DFT results

We ran PBEsol on a (0 0 1)-oriented orthorhombic CMo₂ surface (7.8 Å thin film) and found that its density of states within about 0.2 eV of the Fermi level is 0.757 states/eV per atom.

When a (112̄0)-oriented L11 CuNi surface (3.7 Å thin film) is calculated with EAM (force field), the surface energy is 1.90 J/m2.

When neutral antisite cadmium on the tin sublattice (Cd_{Sn}) (site 3 of 5) in monoclinic CdS₆Sn₅ (space group #6) (pure-element reservoirs, 24-atom supercell) is calculated with r2SCAN (remark: doubtful: it includes the strain energy of another functional's geometry), the defect formation energy is 0.12 eV.

When a (112̄0)-oriented trigonal NTiW surface (space group #156) (7.5 Å thin film) is calculated with PBEsol, the density of states within about 0.2 eV of the Fermi level is 0.685 states/eV per atom.

When a 2D form of 2H-S₂V (space group #194) (2 layers thick) is calculated with rev-vdW-DF2, the density of states within about 0.2 eV of the Fermi level is 0.478 states/eV per atom, the spin polarisation near the Fermi level is -18.18 % and the largest spin moment on one atom is 0.759 μB.

When a neutral aluminum-site vacancy (V_{Al}) in orthorhombic AlAs₃Ga₃P (space group #38) (pure-element reservoirs, 32-atom supercell) is calculated with LDA (remark: doubtful: it includes the strain energy of another functional's geometry), the defect formation energy is 3.95 eV.

As measured, bulk Al2Ru (Fddd) has a band gap of 0.3 eV (polycrystal, 95% dense, Arrhenius fit of resistivity above 500 K). When a (101̄0)-oriented trigonal Al₂Ru surface (space group #164) (9.9 Å thin film) is calculated with r2SCAN, the calculated band gap is 0.00 eV.

We ran PBEsol on monoclinic PtSi₄TiZr₂ (space group #6) (remark: doubtful: the average over energy may be far from the value at the Fermi level itself, and can even change the other way) and found that its density of states within about 0.4 eV of the Fermi level is 0.512 states/eV per atom.

When trigonal Cd₂MgO₄Zn (space group #156) is calculated with r2SCAN, the calculated widest gap near the Fermi level is 0.782 eV and the calculated gap between filled and empty levels is 0.782 eV.

When a (111) thin film of Li₂Te (thickness ≈ 11 Å, Na substituted for the outermost Li) is calculated with PW91+U, the calculated smallest direct gap is 1.655 eV.

We ran PBE on monoclinic Al₂CoNi (space group #4) and found that its density of states within about 0.2 eV of the Fermi level is 0.765 states/eV per atom.

We ran PBE+D3(BJ) on a 2D form of monoclinic S₂TaTe₂Ti (space group #12) (1L) and found that its calculated band gap is 0.00 eV.

We ran PBEsol on a (0 1 0)-oriented orthorhombic MgPbS₂ surface (space group #59) (11.4 Å thin film) and found that its surface energy is 0.17 J/m2.

We ran r2SCAN+rVV10 on gallium-site lead (Pb_{Ga}) (site 5 of 5) in trigonal AlGa₅N₆ (space group #156) (sublattice concentration 1/20) and found that its substitution energy is 4.92 eV.

We ran PBEsol on rhombohedral CHf₂N₄Ti₃ (space group #166) and found that its energy of formation is -1.74 eV/atom.

We ran PBEsol on a neutral nitrogen self-interstitial (Nᵢ) in rhombohedral C₃Hf₂NZr₂ (space group #166) (calculated in a cell of 32 atoms) and found that its largest shift of a host atom is 0.169 Å.

In the lab, CdS (P63mc) shows an ionisation energy of 7.21 eV. When the (101̄0) surface plane of greenockite (CdS) (10.7 Å thin film) is calculated with PBE+D3(BJ), the ionization energy is 6.04 eV.

We ran PET-OMat-S (machine-learned potential) on orthorhombic Co₃Mn (space group #47) and found that its bulk modulus is 103 GPa.

When HfZrC2 (space group R-3m) is calculated with PBEsol, the density of states within about 0.4 eV of the Fermi level is 0.155 states/eV per atom.

When a (0001)-oriented beta-Ge₃N₄ surface (space group #176) (4.6 Å thin film) is calculated with PBE0@PBE, the calculated smallest direct gap is 2.325 eV.

When a (1 0 0)-oriented monoclinic Co₆Pd surface (space group #12) (8.4 Å thin film) is calculated with PBE, the surface energy is 2.11 J/m2.

We ran LDA on a 2D form of NbPtS₄Se₂Sn (remark: doubtful) and found that its density of states within about 0.4 eV of the Fermi level is 0.386 states/eV per atom.

We ran SevenNet-l3i5 (machine-learned potential) on tetragonal Bi₂Cu (space group #140) and found that its volume is 24.5 Å³/atom.

We ran PBEsol on Al3GaO6 (space group Cm) and found that its mean distance from Ga to its 4 nearest neighbours is 1.956 Å and its mean distance from Al to its 4 nearest neighbours is 1.817 Å.